| Compound | Space group | measured | Theory | Result |
|---|---|---|---|---|
| Pd3P | I-4 | Pd3P (Pnma): volume 14.35 Å³/atom (diffraction) | DFT (r2SCAN) | volume 14 Å³/atom |
| PdPbF6 | R-3, #148 | - | hybrid DFT (HSE06) | computed band gap 3.4 eV |